First-principles data

Task: estimate the DFT (PBEsol) result for NaKSe (R-3m).
Answer: ΔEf -0.6 eV/atom

Q: What does r2SCAN meta-GGA give for Mg4PdAg2 (R-3m)?
A: The ΔEf is -0.3 eV/atom.

Q: What does SOGGA11 give for NbNiGe (I4/mmm)?
A: The ΔEf is -0.5 eV/atom.

Task: estimate the DFT (PBEsol) result for La2GaZn2Ge (P-6m2).
Answer: ΔEf -0.6 eV/atom

Q: What does optB86b-vdW give for La2PtCuP2 (P-6m2)?
A: The ΔEf is -1.2 eV/atom.

Task: estimate the r2SCAN meta-GGA result for LaCuSb (I41md).
Answer: ΔEf -0.9 eV/atom

Q: What does HSE06 hybrid DFT give for Mg2ZnN2 (C2/m)?
A: The ΔEf is -0.5 eV/atom.

Q: What does SCAN+rVV10 give for HgSiSe (Pmn21)?
A: The ΔEf is 0.1 eV/atom.

Q: What does WC give for Cd3BeS3Te (R3m) (remark: doubtful: it includes the strain energy of another functional's geometry)?
A: The ΔEf is -0.6 eV/atom.

Task: estimate the DFT (PBEsol) result for ordered Mg0.5Cd0.5Se (R3m).
Answer: ΔEf -0.9 eV/atom

Q: What does r2SCAN meta-GGA give for ordered In0.6Ga0.4As0.4Sb0.6 (R3m)?
A: The ΔEf is -0.3 eV/atom.

Q: What does MS2 give for Au2SiSe3 (Cmc21) (remark: doubtful: it includes the strain energy of another functional's geometry)?
A: The ΔEf is -0.1 eV/atom.

Q: What does PET-OMat-S (machine-learned potential) give for YSc2AlN4 (R-3m)?
A: The ΔEf is -1.6 eV/atom.

Q: What does r2SCAN meta-GGA give for ordered Cd0.5Zn0.5Te (R3m)?
A: The ΔEf is -0.5 eV/atom.

Task: estimate the PET-OMat-S (machine-learned potential) result for Ba2AuCuP2 (P-6m2).
Answer: ΔEf -0.8 eV/atom

Q: What does MACE-MPA-0 (machine-learned potential) give for TaV3Si2C2 (P3m1)?
A: The ΔEf is -0.5 eV/atom.

Task: estimate the TM result for TiAsH (F-43m).
Answer: ΔEf 0.0 eV/atom

Q: What does HSE06 hybrid DFT give for Sr2CuO3 (Immm)?
A: The ΔEf is -2.1 eV/atom.

Task: estimate the revTPSS result for ordered Hf1.5Zr0.5Mo3Cr (R3m) (remark: doubtful: it includes the strain energy of another functional's geometry).
Answer: ΔEf -0.1 eV/atom

Q: What does MACE-MPA-0 (machine-learned potential) give for TaNiCo2Cu2 (Imm2)?
A: The ΔEf is 0.0 eV/atom.

Q: What does DFT (PBEsol) give for La2PtAu (P4/mmm)?
A: The ΔEf is -0.9 eV/atom.

Task: estimate the r2SCAN+rVV10 result for Ti3MoAl2 (P4/mmm) (remark: doubtful: it includes the strain energy of another functional's geometry).
Answer: ΔEf -0.4 eV/atom

Q: What does OFR2 give for Ca2AuIn (P4/mmm)?
A: The ΔEf is -0.6 eV/atom.

Q: What does r2SCAN meta-GGA give for Ti2Ga (P63/mmc)?
A: The ΔEf is -0.5 eV/atom.
Experiment gives it a formation enthalpy of -117 kJ/mol (give or take 0.015, by high-temperature direct synthesis calorimetry).